Calculated properties

Formula, Space group, System, experiment, Method, Remark, Result
TlSc₂P₃, "P6̄m2, hexagonal", pressurized to 5 GPa, -, r²SCAN+rVV10, doubtful, N(E) within ~0.2 eV of EF 0.244 states/eV per atom
TaTiO₄, "P4̄2₁m, tetragonal", under biaxial strain of -1.5% in the (001) plane, -, DFT (LDA), -, N(E) within ~0.4 eV of EF 0.532 states/eV per atom; spin polarization near EF 48.19 %; largest local magnetic moment (spin contribution) 0.689 μ_B
TiPt4Te6Se4, P3m1, -1.2% biaxial strain in the (0001) plane, -, rev-vdW-DF2, -, theoretical energy band gap 0.00 eV
ordered InP₀.₅As₀.₅, "P4̄m2, tetragonal", -, -, DFT (LDA), "doubtful: the k-mesh, or the interpolation on it, may be too coarse", arithmetic mean of the Voigt and Reuss shear moduli 26.47 GPa; E_VRH 69.17 GPa; stiffness matrix element C11 99.77 GPa; stiffness matrix element C12 34.40 GPa; Voigt-Reuss-Hill Poisson ratio ν_VRH 0.306; Vickers hardness (empirical model) 3.997 GPa
Al₂InN₃, "P6₃mc, hexagonal", -, -, AM05, -, direction-averaged optical dielectric constant 5.573; long-wavelength refractive index n∞ averaged over polarisation directions 2.361
Mn₃Cu₃AsSb₂, "P3m1, trigonal", -, -, SevenNet-0 (machine-learned potential), without LO-TO splitting, maximum zone-center phonon frequency (no LO-TO splitting) 210 cm⁻¹
RuAl2, I4/mmm, +1% biaxial strain in the (001) plane, "unstrained RuAl2 (Fddd): band gap = 0.3 eV (polycrystal, 95% dense, Arrhenius fit of resistivity above 500 K)", DFT-PBE, -, theoretical energy band gap 0.00 eV
fluorite CdF2, Fm-3m, -, volume = 13.03 Å³/atom (diffraction), DFT (LDA), -, cell volume per atom 12.4 Å^3/atom
La₂NAs, "P3m1, trigonal", -, -, PBE0, -, theoretical energy band gap 2.20 eV
VMoN2, P-6m2, "+2% biaxial strain in the (0001) plane, other dimensions held", -, DFT-PBEsol, -, average nearest-neighbor distance 2.112 Å; minimum distance from N to its nearest neighbors 2.075 Å; longest N–neighbour distance in the first coordination sphere 2.184 Å
Zn2SnGeO6, C2/m, -2% uniaxial strain along [001], -, DFT-r2SCAN, -, theoretical energy band gap 2.18 eV
matlockite-type SrFBr, "P4/nmm, tetragonal", under uniaxial strain of -1% in the [110] direction, -, DFT-PBE, -, strain energy 0.352 meV atom⁻¹; σ_uniaxial (tensile > 0) -0.487 GPa
GaAlN2, P3m1, "+4.5% biaxial strain in the (0001) plane, other dimensions held", -, DFT-PBEsol, -, CBM effective mass 0.20 m_e
Mn2ZrTiO6, R3, +0.75% biaxial strain in the (0001) plane, -, rigid-ion Morse (force field), -, strain energy 1.395 meV atom⁻¹; ⟨σ∥⟩ (tension positive) 2.503 GPa
ordered AlSe₀.₇₅S₀.₂₅, "P3m1, trigonal", under biaxial strain of +0.8% in the (0001) plane, -, MACE-MPA-0+D3(BJ) (machine-learned potential), -, strain energy 1.076 meV atom⁻¹; ⟨σ∥⟩ (tension positive) 0.870 GPa
Zn2SSe, P3m1, -, -, DFT-PBEsol, -, cell volume per atom 20.7 Å^3/atom
Ti₂ZnNiO₆, "R3, rhombohedral", -, -, rigid-ion Morse (force field), -, bulk elastic modulus 171 GPa
Rb2SnCl6, P4/mnc, on the lattice of K2SnCl6, "unstrained Rb2SnCl6 (Fm-3m): optical gap = 4.42 eV (powder, diffuse reflectance)", DFT (LDA), -, theoretical energy band gap 2.14 eV
VTaSe₅, "I4mm, tetragonal", pressurized to 1 GPa, -, DFT-PBEsol, -, relative volume change -2.166 %
Hf2Zr3Ti3Si8, Pmm2, at 12 GPa, -, DFT-r2SCAN, -, longest Hf–neighbour distance in the first coordination sphere 2.976 Å; relative volume change -9.649 %
InAlSb2, R3m, -, -, DFT-PBE, -, Debye temperature ΘD from the average sound velocity 227.5 K
Na3Fe3PtO8, R-3m, -, -, DFT-PBE, "not the ground state; doubtful: the cells may be in different spin or electronic states, so their differences needn't come from the stated change", N(E) within ~0.4 eV of EF 0.421 states/eV per atom; spin polarization near EF -9.46 %; largest local magnetic moment (spin contribution) 3.846 μ_B
ordered In₀.₈Ga₀.₂Sb, "R3m, rhombohedral", under uniaxial strain of -0.5% in the [112̄0] direction, -, PET-OMAD-S (machine-learned potential), -, strain energy 0.132 meV atom⁻¹; σ_uniaxial (tensile > 0) -0.267 GPa
W₃V₂, "C2/m, monoclinic", under uniaxial strain of +2.4% in the [001] direction, -, DFT-PBEsol, -, N(E) within ~0.2 eV of EF 0.594 states/eV per atom; σ_uniaxial (tensile > 0) 5.525 GPa
NbCa₃O₄, "Pm3̄m, cubic", -, -, HSEsol, -, theoretical energy band gap 0.00 eV
MgZnO2, C2/m, -, "Mg0.5Zn0.5O (alloy): band gap = 4.5 eV (film, metastable solid solution)", DFT-r2SCAN, -, theoretical energy band gap 2.59 eV
Pt2Si3, P63/mmc, "-2.25% biaxial strain in the (0001) plane, other dimensions held", -, LAK, -, theoretical energy band gap 0.00 eV
Zr₂HfPb₃O₉, "Cmmm, orthorhombic", -, -, MACE-MPA-0 (machine-learned potential), -, frequency of the lowest Γ-point optical mode (negative values denote imaginary frequencies) -124.2 cm⁻¹
Ni₂FeCo, "P4mm, tetragonal", under uniaxial strain of +1% in the [001] direction, -, DFT-PBE, -, N(E) within ~0.2 eV of EF 0.997 states/eV per atom; average band velocity magnitude at EF 2.882 10⁵ m/s; spin polarization near EF -65.35 %; largest local magnetic moment (spin contribution) 2.616 μ_B; strain energy 0.506 meV atom⁻¹; σ_uniaxial (tensile > 0) 1.702 GPa
ordered TiPtGe₀.₆Si₀.₄, "R3m, rhombohedral", under biaxial strain of +1.2% in the (0001) plane, -, DFT-PBEsol, -, cell volume per atom 17.3 Å^3/atom
tetragonal CoLa₂O₄, "I4/mmm, tetragonal", -, -, CHGNet 0.3.0 (machine-learned potential), without LO-TO splitting, maximum zone-center phonon frequency (no LO-TO splitting) 408 cm⁻¹
Zn₃SnO₄, "P3m1, trigonal", -, -, DFT-PBE, doubtful: the gap is so narrow that the bands may be inverted, CBM effective mass 0.20 m_e